Simulation summary

[PBEsol] GaMnNiPt [F-43m, No. 216], at 8 GPa: computed band-gap energy = 0.00 eV
[SevenNet-l3i5 (machine-learned potential)] Co3W [R-3m, No. 166]: formation enthalpy = -0.13 eV/atom
[r2SCAN] GeHfO8Zn4 [C2/m, No. 12]: volume per atom = 11.1 Å³/atom
[MACE-MPA-0 (machine-learned potential)] CdHgTe5Zn3 [R3m, No. 160]: polycrystalline shear modulus in the Voigt-Reuss-Hill approximation = 16.15 GPa, modulus of elasticity (Hill average) = 42.71 GPa, single-crystal elastic constant C11 = 65.06 GPa, single-crystal elastic constant C12 = 29.00 GPa, single-crystal elastic constant C13 = 24.38 GPa, single-crystal elastic constant C33 = 75.52 GPa
[v2-sregTM] AlBiGaN [Pmn2_1, No. 31], +3.6% biaxial strain in the (010) plane: mean density of states in a window of roughly ±0.2 eV centred on E_F = 0.310 states/eV per atom
[HSE06+D3] F2O6P2Ti [P-3, No. 147], at 1.5 GPa: volume per atom = 12.4 Å³/atom
[HSE06] Ag2BaMgO8V2 [P-3, No. 147], -0.8% uniaxial strain along [0001]: unit cell dimension a = 5.531 Å, lattice parameter c = 7.205 Å, D_calc = 5.284 g/cm3, ⟨d_NN⟩ = 1.904 Å, distance from silver to the closest atom in its first coordination shell = 2.366 Å, maximum distance from Ag to its first-shell neighbors = 2.419 Å
[DSH] SiO2 [P6322]: computed band-gap energy = 10.57 eV; vs observed: SiO2 (quartz, P3121): band gap = 9.0 eV (approximate)
[vdW-DF2] C6Ge3Si [R3m, No. 160]: formation enthalpy = 0.84 eV/atom
[PBEsol] NbPt [Pm-3m, No. 221] (remark: doubtful: two programs disagree under PBEsol): index of refraction n for 589 nm light = 1.203, k (193 nm) = 2.648
[PBE0] C4H6N2O4 [P-1]: computed band-gap energy = 5.48 eV
[HSE06] K2UO4 (potassium uranate) [I4/mmm, No. 139]: D_calc = 5.078 g/cm3, ⟨d_NN⟩ = 2.209 Å, unit cell dimension a = 4.346 Å, lattice parameter c = 13.17 Å, K-site bond distance averaged over the first neighbor shell = 2.716 Å; vs observed: a = 4.335, c = 13.1 Å (K2MgF4 type)
[MS0] DyInSe2 [R-3m, No. 166]: mean density of states in a window of roughly ±0.2 eV centred on E_F = 0.922 states/eV per atom, mean carrier speed at the Fermi energy = 1.390 10⁵ m/s, spin polarisation near the Fermi level = -65.09 %, largest on-site spin moment = 4.508 μ_B
[HSE06] Cd3S4Se2Zn3 [C2/m, No. 12]: computed band-gap energy = 0.88 eV
[r2SCAN] TiSb [P213]: incompressibility = 111 GPa
[r2SCAN] Al4MoNi2Ti [Pmm2, No. 25]: formation enthalpy = -0.36 eV/atom
[r2SCAN] B20 cobalt monosilicide [P2_13, No. 198], +2% uniaxial strain along [111]: volume per atom = 10.6 Å³/atom
[PBEsol] CdS2Zn [P-4m2, No. 115], -1.6% biaxial strain in the (110) plane: low-frequency dielectric constant = 9.5
[PBEsol] Ag2GeTe3 [Cmc2_1, No. 36]: formation enthalpy = -0.01 eV/atom
[r2SCAN] As2PtU [P4/nmm, No. 129]: net magnetization = 0.47 μ_B/atom
[r2SCAN+D3(BJ)] HfS6TaV [R-3, No. 148], R-3 order with 100% unlike pairs: D_calc = 5.541 g/cm3, ⟨d_NN⟩ = 2.446 Å, unit cell dimension a = 5.995 Å, lattice parameter c = 34.82 Å
[DD-RSH-CAM] Ni2Si2TiZr [P-4m2, No. 115], on the lattice of ZrTiPt2Si2: computed band-gap energy = 0.38 eV
[SCAN] Ba2YZrO6 [C2/m], +2.25% biaxial strain in the (010) plane, other dimensions held: mean density of states in a window of roughly ±0.2 eV centred on E_F = 0.960 states/eV per atom
[WC] CoCu3Sc4 [P4/mmm, No. 123], -3.6% biaxial strain in the (001) plane: mean density of states in a window of roughly ±0.2 eV centred on E_F = 0.725 states/eV per atom, spin polarisation near the Fermi level = 1.36 %
[PET-OMat-S+D3(BJ) (machine-learned potential)] CH6BF4N3 [R3m, No. 160], at 6 GPa: volume per atom = 7.4 Å³/atom; vs observed: CH6BF4N3 (R3m) at ambient pressure: volume = 9.73 Å³/atom (diffraction)
[LDA] C10H10Br6IN2P [C2/m, No. 12] (remark: doubtful: it includes the strain energy of another functional's geometry): formation enthalpy = -0.23 eV/atom
[EAM (force field)] MoPd3 [R-3m]: single-crystal elastic constant C44 = 28.68 GPa, Poisson's ratio (Voigt–Reuss–Hill average) = 0.394, polycrystalline longitudinal sound velocity = 4.104 km/s, transverse elastic wave velocity in the polycrystal = 1.714 km/s, Debye temperature Θ_D from the average sound velocity = 231.9 K
[r2SCAN] CaFeOS [P2_1, No. 4], on the lattice of CaFeOSe: net magnetization = 0.00 μ_B/atom
[r2SCAN+D3(BJ)-ATM] K2Li4O6U [P-3m1, No. 164]: volume per atom = 13.3 Å³/atom; vs observed: volume = 13.64 Å³/atom (diffraction)
[r2SCAN] Cs4Ca2Cl4IBr3 [Amm2]: conduction-band effective mass = 0.38 m_0
[PBEsol] DyGa4LuNi2 [Amm2, No. 38] (remark: not the ground state): formation enthalpy = -0.67 eV/atom
[BLYP] AuGaHg2S4 [I-42m, No. 121]: computed band-gap energy = 0.00 eV